DFT results

Task: estimate the HSE result for TiSi₂C₃ (P3m1).
Answer: calculated widest gap near the Fermi level 1.946 eV and calculated gap between filled and empty levels 1.946 eV

Q: What does WC give for CaHBr₂ (P1̄)?
A: The calculated widest gap near the Fermi level is 4.994 eV and the calculated gap between filled and empty levels is 4.994 eV.

Task: estimate the HSE result for phosphorus substituting for tin (P_{Sn}) in stannite Cu₂ZnSnS₄ (substituted fraction x = 1/4).
Answer: calculated widest gap near the Fermi level 0.636 eV and calculated gap between filled and empty levels 0.000 eV

Task: estimate the HSE result for LiThNSe (R3̄m).
Answer: calculated widest gap near the Fermi level 2.768 eV and calculated gap between filled and empty levels 2.768 eV

Task: estimate the HSE result for a neutral vacancy on the oxygen sublattice (V_{O}) in SrPtWO₆ (P312) (simulation box of 27 atoms).
Answer: calculated widest gap near the Fermi level 3.407 eV and calculated gap between filled and empty levels 3.407 eV

Q: What does HSE give for phosphorus substituting for arsenic (P_{As}) in Sr₅As₃H (P6₃/mcm) (substituted fraction x = 1/12)?
A: The calculated widest gap near the Fermi level is 1.292 eV and the calculated gap between filled and empty levels is 1.292 eV.

Task: estimate the HSE06+D3(BJ) result for Te substituting for Se (site 2 of 2) in InGa5Se2S4 (Cm) (1 in 6).
Answer: calculated widest gap near the Fermi level 1.959 eV and calculated gap between filled and empty levels 1.959 eV

Q: What does DSH+SOC give for TlSnBr₃ (Cmcm)?
A: The calculated widest gap near the Fermi level is 2.768 eV and the calculated gap between filled and empty levels is 2.768 eV.

Task: estimate the HISS result for MgPdCuO₄ (Imma).
Answer: calculated widest gap near the Fermi level 2.793 eV, calculated gap between filled and empty levels 2.793 eV and largest spin moment on one atom 0.783 μB

Q: What does HSE give for Ga7AlP2As6 (R3m)?
A: The calculated widest gap near the Fermi level is 1.702 eV and the calculated gap between filled and empty levels is 1.702 eV.

Q: What does GGA-PBEsol give for α-SrTa₂O₆?
A: The calculated widest gap near the Fermi level is 3.357 eV and the calculated gap between filled and empty levels is 3.357 eV.
In experiments on it, the band gap is 4.4 eV (powder, diffuse-reflection absorption spectroscopy).

Q: What does GAM give for tellurium substituting for chlorine (Te_{Cl}) in Tl₂PtCl₆ (Fm3̄m) (substituted fraction x = 1/24) (remark: doubtful)?
A: The calculated widest gap near the Fermi level is 0.404 eV.

Q: What does HISS+SOC give for selenium substituting for tellurium (Se_{Te}) (site 2 of 4) in Cd₃Hg₃S₂Te₄ (Pm) (substituted fraction x = 1/8)?
A: The calculated widest gap near the Fermi level is 0.351 eV and the calculated gap between filled and empty levels is 0.351 eV.

Q: What does DD-r2SCANH give for Sn substituting for Mg in ilmenite-type MgGeO3 (R-3) (1 in 8) (remark: doubtful)?
A: The calculated widest gap near the Fermi level is 4.065 eV.
Experimentally, undoped MgGeO3 (Pbca) has an optical gap of 5.68 eV (polycrystal, 295 K, diffuse reflectance).

Q: What does DD-r2SCANH give for sulfur substituting for selenium (S_{Se}) in ordered Mg₀.₅Cd₀.₅Se (P4̄m2) (substituted fraction x = 1/16)?
A: The calculated widest gap near the Fermi level is 3.153 eV and the calculated gap between filled and empty levels is 3.153 eV.

Task: estimate the r2SCAN+D3(BJ) result for MgCd₅S₄Te₂ (Cm).
Answer: calculated widest gap near the Fermi level 1.319 eV and calculated gap between filled and empty levels 1.319 eV

Task: estimate the DFT-LDA result for indium substituting for lead (In_{Pb}) in NaPbIrH₆ (F4̄3m) (substituted fraction x = 1/4).
Answer: calculated widest gap near the Fermi level 1.083 eV and calculated gap between filled and empty levels 0.000 eV

Task: estimate the r2SCAN0 result for a neutral yttrium antisite on the ruthenium site (Y_{Ru}) (site 1 of 2) in Y₃RuO₆ (R3̄) (simulation box of 40 atoms) (remark: doubtful).
Answer: calculated widest gap near the Fermi level 2.259 eV

Task: estimate the GGA-PBEsol result for a neutral vacancy on the gold sublattice (V_{Au}) in a sheet of AuCoF₆ (simulation box of 32 atoms) (remark: doubtful).
Answer: calculated widest gap near the Fermi level 0.553 eV

Q: What does GGA-PBEsol give for Ni substituting for Nb in Ba2LaNbO6 (C2/m) (1 in 4)?
A: The calculated widest gap near the Fermi level is 1.139 eV and the calculated gap between filled and empty levels is 0.000 eV.

Task: estimate the r²SCAN result for Bi substituting for Te in Pb4Se3Te (Cmmm) (1 in 4).
Answer: calculated widest gap near the Fermi level 0.316 eV and calculated gap between filled and empty levels 0.000 eV

Task: estimate the HSE result for rhenium substituting for tungsten (Re_{W}) in WO₃ (Pm3̄m) (11.1% Re substitution) (remark: doubtful: the cells may differ in a second way, such as a distortion that only some of them made, so their differences needn't come from the stated change).
Answer: calculated widest gap near the Fermi level 1.532 eV
Measurements on undoped WO3 (phase not stated) find a band gap of 2.8 eV (orthorhombic).

Q: What does DD-r2SCANH give for a neutral La-on-Tl antisite (site 1 of 2) in LaYTl2S4 (P2/m) (32-atom cell) (remark: doubtful: the moment doesn't fit the electron count, so bands are partly filled on this k-mesh)?
A: The calculated widest gap near the Fermi level is 1.941 eV, the calculated gap between filled and empty levels is 0.000 eV, the net spin moment of the cell is 1 μB and the largest spin moment on one atom is 0.331 μB.

Task: estimate the HSE result for Li₄Ca₃Si₂N₆ (C2/m).
Answer: calculated widest gap near the Fermi level 3.521 eV and calculated gap between filled and empty levels 3.521 eV